{"formula": "Sr4Zr3TiO12", "sg": "P4/mmm, no. 123", "case": "under 2 GPa", "xc": "hybrid DFT (HSE06)", "calculated lowest direct band-gap energy E_dir [eV]": 3.658}
{"formula": "rosiaite-type NiSb2O6", "sg": "P-31m", "case": "at 4.5 GPa", "xc": "PET-OMat-S (machine-learned potential)", "atomic volume [A^3/atom]": 11.5}
{"formula": "UBiTe", "sg": "P4/nmm, no. 129", "case": "+3% (001) biaxial strain", "xc": "DFT (r2SCAN)", "atomic volume [A^3/atom]": 32.5}
{"formula": "PbTa2O6", "sg": "P4/mmm, no. 123", "xc": "DFT-PBEsol", "remark": "doubtful", "electron effective mass [m_e]": 0.43}
{"formula": "MnAsS4", "sg": "C2/m", "case": "spins 120° spiral", "xc": "hybrid DFT (HSE06)", "calculated VBM–CBM gap [eV]": 0.00}
{"formula": "Ge4Sn4S2Te5Se", "sg": "P2/m, no. 10", "case": "+1.5% (001) biaxial strain", "xc": "DFT-PBEsol", "atomic volume [A^3/atom]": 26.2}
{"formula": "Ag", "sg": "Pm-3n, no. 223", "xc": "DFT (r2SCAN)", "atomic volume [A^3/atom]": 17.8, "experiment": "Ag (Fm-3m): volume 17.06 Å³/atom (diffraction)"}
{"formula": "AlInSi2Te6", "sg": "P312", "xc": "r²SCAN+D3(BJ)", "G_Hill [GPa]": 16.91, "modulus of elasticity (Hill average) [GPa]": 42.26, "elastic tensor component C11 [GPa]": 92.81, "elastic tensor component C12 [GPa]": 27.96, "elastic tensor component C13 [GPa]": 7.87}
{"formula": "HfV8Mo2W", "sg": "P3m1, no. 156", "xc": "SCAN", "DOS near E_F (about ±0.4 eV) [states/eV per atom]": 0.748}
{"formula": "Nb5Se4", "sg": "I4/m, no. 87", "case": "with the lattice vectors of Hf5Se4", "xc": "DFT (r2SCAN)", "DOS near E_F (about ±0.2 eV) [states/eV per atom]": 0.526, "G_Hill [GPa]": 44.01, "modulus of elasticity (Hill average) [GPa]": 100.7, "elastic tensor component C11 [GPa]": 93.37, "elastic tensor component C12 [GPa]": 36.13, "elastic tensor component C13 [GPa]": 12.57}
{"formula": "Mg4CuGa", "sg": "I422", "case": "at 8 GPa", "xc": "SCAN", "calculated VBM–CBM gap [eV]": 0.00}
{"formula": "Ta2Mo3", "sg": "I4/mmm", "xc": "DFT (r2SCAN)", "E_form [eV/atom]": -0.20}
{"formula": "SO3", "sg": "P21/c, no. 14", "xc": "DFT (LDA)", "electron effective mass [m_e]": 0.77}
{"formula": "C2H7N3O2", "sg": "P-1, no. 2", "case": "under 4 GPa", "xc": "DFT (LDA)", "electron effective mass [m_e]": 2.72}
{"formula": "WFe3Ni4", "sg": "I4/mmm, no. 139", "case": "under 4 GPa", "xc": "EAM (force field)", "atomic volume [A^3/atom]": 11.3}
{"formula": "SrPdCu4", "sg": "P-6m2, no. 187", "xc": "GAM", "atomic volume [A^3/atom]": 17.9}
{"formula": "Al5N3PAs", "sg": "R3m, no. 160", "xc": "LAK", "DOS near E_F (about ±0.2 eV) [states/eV per atom]": 0.081}
{"formula": "Pb3ZnS4", "sg": "Pmm2, no. 25", "xc": "MS0", "electron effective mass [m_e]": 0.25}
{"formula": "Fe3Sn", "sg": "P63/mmc", "case": "+1% biaxial strain in the (10-10) plane", "xc": "DFT (LDA)", "DOS near E_F (about ±0.2 eV) [states/eV per atom]": 0.798, "degree of spin polarisation around E_F [%]": -28.57, "largest single-site spin moment (m_max) [Bohr magnetons]": 2.129, "experiment": "unstrained Fe3Sn (D0_19, P63/mmc): ordered moment 2.27 μB (for Fe, 77 K)"}
{"formula": "CrB2", "sg": "Cmmm, no. 65", "case": "up-down-up-down spin configuration", "xc": "DFT (LDA)", "net magnetization [Bohr magnetons per atom]": 0.00}
{"formula": "Pb2MnTe4", "sg": "R-3m, no. 166", "xc": "r²SCAN+rVV10", "net magnetization [Bohr magnetons per atom]": 0.51}
{"formula": "LiGa3", "sg": "Cmmm", "xc": "DFT-PBEsol", "DOS near E_F (about ±0.2 eV) [states/eV per atom]": 0.336, "average v_F [10⁵ m/s]": 11.62}
{"formula": "Zr2SiGeO8", "sg": "Pmma, no. 51", "xc": "N12", "m_h* (harmonic average over directions) [m_e]": 1.987}
{"formula": "SnGeO4", "sg": "Cmmm, no. 65", "case": "+2.4% (100) biaxial strain", "xc": "rigid-ion Morse (force field)", "atomic volume [A^3/atom]": 11.0}
{"formula": "LuNiGa5", "sg": "P4/mmm, no. 123", "case": "+4.5% (001) biaxial strain", "xc": "DFT (LDA)", "DOS near E_F (about ±0.2 eV) [states/eV per atom]": 0.405}
{"formula": "HfCr3Al2C2", "sg": "P3m1, no. 156", "xc": "r²SCAN+rVV10", "DOS near E_F (about ±0.2 eV) [states/eV per atom]": 0.571}
{"formula": "Hg3BiI3", "sg": "Pm", "case": "-4.5% uniaxial strain along [010], other dimensions held", "xc": "DFT (r2SCAN)", "calculated VBM–CBM gap [eV]": 0.00}
{"formula": "WTeO6", "sg": "Cmmm, no. 65", "xc": "DFT (r2SCAN)", "remark": "doubtful", "m_h* (harmonic average over directions) [m_e]": 1.659}
{"formula": "SrMgSi4", "sg": "P6/mmm", "xc": "PET-OMat-S (machine-learned potential)", "lowest zone-centre optic mode frequency (negative when imaginary) [cm-1]": 102.1}
{"formula": "PdAu4Ag3", "sg": "I4/mmm", "case": "-1.2% biaxial strain in the (001) plane", "xc": "SevenNet-l3i5 (machine-learned potential)", "atomic volume [A^3/atom]": 17.6}
{"formula": "RbKCl2F12", "sg": "R-3", "case": "-1% biaxial strain in the (11-20) plane", "xc": "PET-OMat-S (machine-learned potential)", "E_strained − E_unstrained [meV/atom]": 0.341, "average in-plane stress (σ_xx + σ_yy)/2 (tensile > 0) [GPa]": -0.333}
{"formula": "Rb2K2AgAuP2", "sg": "Pm", "case": "+0.75% biaxial strain in the (010) plane", "xc": "N12", "calculated VBM–CBM gap [eV]": 1.18}